Computed values

Calculations on kesterite-type copper zinc silicon selenide with PET-OMat-S (machine-learned potential) yield a Hill-averaged shear modulus GH of 29.24 GPa, a Hill-averaged Young's modulus of 75.92 GPa, an elastic constant C11 of 87.43 GPa, an elastic constant C12 of 49.17 GPa, an elastic constant C13 of 51.04 GPa and an elastic constant C33 of 86.75 GPa.

Calculations on orthorhombic GaAlNSb (space group Pmc2₁, orthorhombic) with PET-OMat-S (machine-learned potential) yield a Hill-averaged shear modulus GH of 26.65 GPa, a Hill-averaged Young's modulus of 71.65 GPa, a VRH Poisson's ratio of 0.344, a longitudinal sound speed in the polycrystalline material of 4.654 km/s, a vt (polycrystal) of 2.269 km/s and a Debye temperature derived from elastic moduli of 286.2 K.

Calculations on β-gallium selenide (space group P6₃/mmc, hexagonal) with DFT-LDA yield a Hill-averaged shear modulus GH of 20.05 GPa, a Hill-averaged Young's modulus of 50.24 GPa, an elastic constant C11 of 102.0 GPa, an elastic constant C12 of 28.57 GPa and an elastic constant C13 of 11.82 GPa.

With DFT (PBEsol), we obtain for rhombohedral CsGeCl₃ (cesium germanium chloride) (space group R3m, rhombohedral) a Hill-averaged shear modulus GH of 10.34 GPa, a Hill-averaged Young's modulus of 24.68 GPa, an elastic constant C11 of 27.08 GPa, an elastic constant C12 of 5.61 GPa, an elastic constant C13 of 8.37 GPa and an elastic constant C33 of 21.96 GPa.

Calculations on trigonal Mg₃S₂Se (space group P3m1, trigonal) (under 3 GPa) with PET-OMat-S (machine-learned potential) yield a Hill-averaged shear modulus GH of 16.15 GPa, a Hill-averaged Young's modulus of 44.64 GPa, an elastic constant C11 of 90.02 GPa, an elastic constant C12 of 51.77 GPa, an elastic constant C13 of 46.44 GPa and an elastic constant C33 of 97.07 GPa.

With PET-OMat-S (machine-learned potential), we obtain for tetragonal YGa₂AlN₄ (space group P-42m, tetragonal) a Hill-averaged shear modulus GH of 58.86 GPa, a Hill-averaged Young's modulus of 155.7 GPa, an elastic constant C11 of 207.4 GPa, an elastic constant C12 of 119.8 GPa, an elastic constant C13 of 115.9 GPa and an elastic constant C33 of 202.8 GPa.

Calculations on Li3NbO4 (space group Pnma) with PET-OMat-S+D3(BJ) (machine-learned potential) yield a Hill-averaged shear modulus GH of 25.52 GPa, a Hill-averaged Young's modulus of 66.65 GPa, a VRH Poisson's ratio of 0.306, a longitudinal sound speed in the polycrystalline material of 5.322 km/s, a vt (polycrystal) of 2.816 km/s and a Debye temperature derived from elastic moduli of 415.6 K.

Calculations on wurtzite indium nitride with GFN1-xTB (tight binding) yield a Hill-averaged shear modulus GH of 28.55 GPa, a Hill-averaged Young's modulus of 76.22 GPa, an elastic constant C11 of 118.7 GPa, an elastic constant C12 of 56.93 GPa, an elastic constant C13 of 52.32 GPa and an elastic constant C33 of 130.8 GPa. When InN (P63mc) is measured, the C12 is 104 GPa (298 K). When InN (P63mc) is measured, the C11 is 225 GPa (film, grazing-incidence inelastic x-ray scattering), the C13 is 108 GPa (film, grazing-incidence inelastic x-ray scattering) and the C33 is 265 GPa (film, grazing-incidence inelastic x-ray scattering).

With SevenNet-0+D3(BJ) (machine-learned potential), we obtain for orthorhombic KLiTa₂O₆ (space group Pmm2, orthorhombic) a Hill-averaged shear modulus GH of 82.05 GPa, a Hill-averaged Young's modulus of 211.1 GPa, a VRH Poisson's ratio of 0.286, a longitudinal sound speed in the polycrystalline material of 6.451 km/s, a vt (polycrystal) of 3.531 km/s and a Debye temperature derived from elastic moduli of 502.2 K.

With PET-OMat-S (machine-learned potential), we obtain for tetragonal ScTaPd₆ (space group P4/mmm, tetragonal) a Hill-averaged shear modulus GH of 83.44 GPa, a Hill-averaged Young's modulus of 214.1 GPa, an elastic constant C11 of 250.4 GPa, an elastic constant C12 of 123.0 GPa, an elastic constant C13 of 122.8 GPa and an elastic constant C33 of 239.7 GPa.

With EAM (force field), we obtain for tetragonal AgCo₂Ni (space group I4/mmm, tetragonal) a Hill-averaged shear modulus GH of 41.60 GPa, a Hill-averaged Young's modulus of 114.0 GPa, an elastic constant C11 of 171.2 GPa, an elastic constant C12 of 138.7 GPa, an elastic constant C13 of 130.2 GPa and an elastic constant C33 of 182.1 GPa.

Calculations on trigonal ScInGaN₃ (space group P3m1, trigonal) with DFT (PBE) yield a Hill-averaged shear modulus GH of 53.93 GPa, a Hill-averaged Young's modulus of 143.0 GPa, an elastic constant C11 of 232.2 GPa, an elastic constant C12 of 98.17 GPa and an elastic constant C13 of 78.74 GPa.

With MACE-MPA-0 (machine-learned potential), we obtain for L12 Ni3Ge (space group Pm-3m) a Hill-averaged shear modulus GH of 84.00 GPa, a Hill-averaged Young's modulus of 219.4 GPa, an elastic constant C11 of 267.7 GPa, an elastic constant C12 of 149.2 GPa, an elastic constant C44 of 106.1 GPa and a VRH Poisson's ratio of 0.306. Experimentally, Ni3Ge (Pm-3m) has a C11 of 263 GPa (single crystal), a C12 of 143 GPa (L12) and a C44 of 103 GPa (single crystal).

Calculations on Ca2TiSnO6 (space group Pmm2) with MACE-MPA-0 (machine-learned potential) (remark: doubtful: the cell is unstable against strain in DFT) yield a Hill-averaged shear modulus GH of 35.06 GPa, a Hill-averaged Young's modulus of 94.35 GPa, a VRH Poisson's ratio of 0.346, a longitudinal sound speed in the polycrystalline material of 5.846 km/s, a vt (polycrystal) of 2.838 km/s and a Debye temperature derived from elastic moduli of 403.0 K.

With SevenNet-0+D3(BJ) (machine-learned potential), we obtain for rhombohedral GeSi₆C₇ (space group R3m, rhombohedral) a Hill-averaged shear modulus GH of 120.7 GPa, a Hill-averaged Young's modulus of 305.4 GPa, an elastic constant C11 of 393.0 GPa, an elastic constant C12 of 157.5 GPa, an elastic constant C13 of 103.6 GPa and an elastic constant C33 of 434.7 GPa.

Calculations on cubic RuO₂ (ruthenium dioxide) (space group Pa-3, cubic) with SevenNet-0 (machine-learned potential) yield a Hill-averaged shear modulus GH of 82.45 GPa, a Hill-averaged Young's modulus of 224.7 GPa, an elastic constant C11 of 372.0 GPa, an elastic constant C12 of 222.1 GPa, an elastic constant C44 of 87.85 GPa and a VRH Poisson's ratio of 0.362. Experiment gives RuO2 (Pa-3) a C44 of 144 GPa (cubic Pa-3, Brillouin scattering).

Calculations on Pb2CGe (space group Pmn21) with PET-OMAD-S (machine-learned potential) yield a Hill-averaged shear modulus GH of 23.81 GPa, a Hill-averaged Young's modulus of 62.56 GPa, a VRH Poisson's ratio of 0.314, a longitudinal sound speed in the polycrystalline material of 3.196 km/s, a vt (polycrystal) of 1.664 km/s and a Debye temperature derived from elastic moduli of 191.9 K.

With PBEsol+D3(BJ), we obtain for cubic ZnCd₃Te₄ (space group P-43m, cubic) a Hill-averaged shear modulus GH of 16.02 GPa, a Hill-averaged Young's modulus of 43.35 GPa, an elastic constant C11 of 62.04 GPa, an elastic constant C12 of 42.79 GPa and an elastic constant C44 of 22.53 GPa.

With PET-MAD-S 1.6 (machine-learned potential), we obtain for hexagonal WMo₂N₃ (space group P-6m2, hexagonal) a Hill-averaged shear modulus GH of 173.2 GPa, a Hill-averaged Young's modulus of 437.3 GPa and a total energy with respect to the P-3m1-ordered phase of 3.326 meV per atom.

Calculations on orthorhombic IrCoSi₂ (space group Pmn2₁, orthorhombic) with PET-OMat-S (machine-learned potential) yield a Hill-averaged shear modulus GH of 85.49 GPa and a Hill-averaged Young's modulus of 223.9 GPa.

With DFT (PBEsol), we obtain for antiperovskite Sr₃PbO (space group Pm-3m, cubic) a Hill-averaged shear modulus GH of 37.27 GPa, a Hill-averaged Young's modulus of 88.22 GPa, an elastic constant C11 of 90.87 GPa, an elastic constant C12 of 24.23 GPa, an elastic constant C44 of 40.17 GPa and a VRH Poisson's ratio of 0.183.

Calculations on cubic GaAs (gallium arsenide) (space group Pa-3, cubic) (keeping the InAs lattice) with PET-OMat-S+D3(BJ) (machine-learned potential) yield a Hill-averaged shear modulus GH of 28.48 GPa, a Hill-averaged Young's modulus of 57.91 GPa, an elastic constant C11 of 60.82 GPa, an elastic constant C12 of -0.46 GPa, an elastic constant C44 of 27.13 GPa and a VRH Poisson's ratio of 0.017. Experiment gives unstrained GaAs (F-43m) a shear modulus of 46.6 GPa and a Young's modulus of 116 GPa. Experiment gives unstrained GaAs (sphalerite, F-43m) a Poisson's ratio of 0.29.

Calculations on Ag (space group Fm-3m) with PET-OMat-S (machine-learned potential) yield a Hill-averaged shear modulus GH of 21.85 GPa, a Hill-averaged Young's modulus of 60.52 GPa, an elastic constant C11 of 102.5 GPa, an elastic constant C12 of 79.88 GPa, an elastic constant C44 of 33.95 GPa and a VRH Poisson's ratio of 0.385. In the lab, it shows a shear modulus of 28.6 GPa, a Young's modulus of 76 GPa (fcc, 293 K), a C11 of 120 GPa (fcc, single crystal, 298 K), a C12 of 89.7 GPa (fcc, single crystal, 298 K), a C44 of 46.1 GPa and a Poisson's ratio of 0.37 (polycrystal, 295 K).

With EAM (force field), we obtain for tetragonal TaMoCo₆ (space group P4/mmm, tetragonal) a Hill-averaged shear modulus GH of 54.80 GPa, a Hill-averaged Young's modulus of 149.7 GPa, an elastic constant C11 of 216.4 GPa, an elastic constant C12 of 170.6 GPa, an elastic constant C13 of 175.5 GPa and an elastic constant C33 of 202.7 GPa.

Calculations on zinc-blende SiGe (space group F-43m, cubic) with GFN1-xTB (tight binding) yield a Hill-averaged shear modulus GH of 39.32 GPa, a Hill-averaged Young's modulus of 100.7 GPa and an energy relative to the P3m1 phase of -4.05 meV per atom.

Calculations on orthorhombic Fe₃NiB₄ (space group Imm2, orthorhombic) with SevenNet-l3i5 (machine-learned potential) yield a Hill-averaged shear modulus GH of 84.37 GPa, a Hill-averaged Young's modulus of 213.6 GPa, a VRH Poisson's ratio of 0.266, a longitudinal sound speed in the polycrystalline material of 6.158 km/s, a vt (polycrystal) of 3.478 km/s and a Debye temperature derived from elastic moduli of 575.4 K.

With DFT (PBE), we obtain for tetragonal NbN (niobium nitride) (space group I4₁md, tetragonal) a Hill-averaged shear modulus GH of 232.9 GPa, a Hill-averaged Young's modulus of 560.2 GPa, an elastic constant C11 of 687.1 GPa, an elastic constant C12 of 143.3 GPa and an elastic constant C13 of 139.4 GPa. As measured, NbN (phase not stated) has a shear modulus of 156 GPa (isotropic average). As measured, NbN (ε, hexagonal, P63/mmc) has a Young's modulus of 480 GPa.

Calculations on zinc-blende GaP (space group F-43m) with DFT (PBEsol) yield a Hill-averaged shear modulus GH of 53.22 GPa, a Hill-averaged Young's modulus of 132.0 GPa, an elastic constant C11 of 134.4 GPa, an elastic constant C12 of 59.58 GPa and an elastic constant C44 of 67.40 GPa. Experimentally, it has a shear modulus of 58 GPa (zincblende, isotropic polycrystal average), a Young's modulus of 140 GPa, a C11 of 141.2 GPa (cubic ZnS structure), a C12 of 62 GPa and a C44 of 70.47 GPa (single crystal, 300 K).

Calculations on Na2SiO3 (space group Cmc21) with DFT (PBE) yield a Hill-averaged shear modulus GH of 34.98 GPa and a Hill-averaged Young's modulus of 88.08 GPa.

Calculations on tetragonal RbMnSb (space group P4/nmm, tetragonal) (keeping the CsMnSb lattice) with DFT (PBEsol) yield a Hill-averaged shear modulus GH of 9.55 GPa, a Hill-averaged Young's modulus of 20.81 GPa, a highest spin moment of any atom of 3.826 μ_B and a VRH Poisson's ratio of 0.090. Measurements on unstrained RbMnSb (P4/nmm) find an ordered moment of 4.22 μB (for Mn, at 9.9 K, by neutron diffraction).

Calculations on tetragonal Ba₂ZrSnO₆ (space group P4/mmm, tetragonal) with rigid-ion Morse (force field) yield a Hill-averaged shear modulus GH of 99.10 GPa, a Hill-averaged Young's modulus of 248.2 GPa, an elastic constant C11 of 324.9 GPa, an elastic constant C12 of 88.79 GPa, an elastic constant C13 of 90.36 GPa and an elastic constant C33 of 315.0 GPa.

With PET-OMAD-S (machine-learned potential), we obtain for rhombohedral Hf₂Ti₂C₃N (space group R-3m, rhombohedral) a Hill-averaged shear modulus GH of 176.9 GPa, a Hill-averaged Young's modulus of 425.5 GPa, an elastic constant C11 of 465.6 GPa, an elastic constant C12 of 120.4 GPa, an elastic constant C13 of 130.8 GPa and an elastic constant C33 of 452.5 GPa.